{"formula": "AlTe", "sg": "C2/m", "case": "sheet, 1 layer", "xc": "r²SCAN+D3(BJ)", "computed band gap [eV]": 2.16}
{"formula": "VRh2", "case": "(100)-oriented film, ~10 Å thick, outermost Rh replaced by Cu", "xc": "DFT (r2SCAN)", "work function [eV]": 4.59}
{"formula": "Sc8Co3Au3Cu2", "sg": "I4/mmm, #139", "xc": "DFT (PBEsol)", "formation energy [eV per atom]": -0.46}
{"formula": "titanium orthosilicate(010) surface", "sg": "Cmmm, #65", "case": "12.6 Å thick film", "xc": "PET-OMAD-S (machine-learned potential)", "surface energy [J/m²]": 1.04}
{"formula": "CaTl2O4", "sg": "Cmcm, #63", "case": "neutral vacant Ca site, calculated in a cell of 42 atoms", "xc": "DFT (r2SCAN)", "mean outward shift of the defect site's first shell of neighbours [Å]": 0.154, "largest shift of a host atom [Å]": 0.283}
{"formula": "ScCoNiGe2(100) surface", "sg": "I-4m2, #119", "case": "3.8 Å thick film", "xc": "DFT (PBEsol)", "remark": "doubtful", "largest spin moment on one atom [μB]": 0.000}
{"formula": "TaNbMo2C2", "sg": "P3m1", "case": "neutral C vacancy (next to 3 Mo and 3 Nb), 24-atom cell, from the pure elements", "xc": "DFT (r2SCAN)", "formation energy [eV]": 2.52}
{"formula": "Au3Cu2(001) surface", "sg": "Immm, #71", "case": "7.5 Å thick film", "observed": "Cu0.4Au0.6 (alloy): mean surface energy = 0.91 J/m² (1123 K)", "xc": "SevenNet-0 (machine-learned potential)", "surface energy [J/m²]": 0.86}
{"formula": "BaCaAg2Zn2(11-20) surface", "sg": "P-3m1, #164", "case": "4.7 Å thick film", "xc": "GAM", "remark": "doubtful", "density of states within about 0.2 eV of the Fermi level [states/eV per atom]": 0.808}
{"formula": "Ta2NbP3", "case": "(10-10)-oriented film, approximately 10 Å in thickness, {11-20}-oriented in the parent hexagonal frame, titanium in place of the outermost tantalum", "xc": "HISS+SOC", "work function [eV]": 4.01}
{"formula": "BaAgAsTe3", "sg": "P21/m", "case": "(110) surface, 3.9 Å film", "xc": "DFT (PBEsol)", "computed band gap [eV]": 1.08}
{"formula": "Ni3Ti-type TiPt3", "case": "Sn substitutional on Ti (site 2 of 2), on 1 of 8 sublattice sites", "xc": "DFT (PBEsol)", "remark": "doubtful: the average over energy may be far from the value at the Fermi level itself, and can even change the other way", "density of states within about 0.4 eV of the Fermi level [states/eV per atom]": 0.513}
{"formula": "Ba3Zn2Sn3Pb", "sg": "Cm", "xc": "PET-OMAD-S (machine-learned potential)", "bulk modulus [GPa]": 34}
{"formula": "CaCrF5", "sg": "C2/c, #15", "case": "Y substitutional on Ca, on 1 of 4 sublattice sites", "xc": "r²SCAN+rVV10", "remark": "doubtful: it includes the strain energy of another functional's geometry", "substitution energy [eV]": -0.55}
{"formula": "Sc2AgAl2", "sg": "P4/mbm, #127", "case": "Cd substitutional on Ag, on 1 of 6 sublattice sites", "xc": "DFT (r2SCAN)", "density of states within about 0.4 eV of the Fermi level [states/eV per atom]": 0.629}
{"formula": "M-yttrium tantalate", "observed": "band gap = 5.0 eV (transmittance)", "xc": "HISS", "computed widest gap near the Fermi level [eV]": 6.580, "computed gap between filled and empty levels [eV]": 6.580}